Computed values

Within LDA, hexagonal iridium telluride IrTe (P6$_3$/mmc) (compare: mixture) is found to have a calculated E$_g$ (LDA) of 0.00 eV.
As measured, SnCs2GeBr6 (alloy, Pm-3m) has a band gap of 1.9 eV (diffuse reflectance). Within LDA, monoclinic SnCs$_2$GeBr$_6$ (P2$_1$/m) (compare: mixture) is found to have a calculated E$_g$ (LDA) of 2.51 eV.
Within LDA, Y2Pd6B (P4/mmm) (compare: structure) is found to have a calculated E$_g$ (LDA) of 0.00 eV.
Within LDA, tetragonal barium hydride fluoride (BaHF) (P4/nmm) (compare: mixture) is found to have a calculated E$_g$ (LDA) of 2.66 eV.